La2MgSnO6 (P21/c): theory against experiment

Highest zone-center phonon (calculated without LO-TO splitting)
- calculated, r²SCAN: 655 cm⁻¹
- expt.: 668.6 cm⁻¹ (powder, Raman)

Static dielectric constant
- calculated, r²SCAN: 21.6
- expt.: 19.7 (powder, Hakki-Coleman microwave resonator)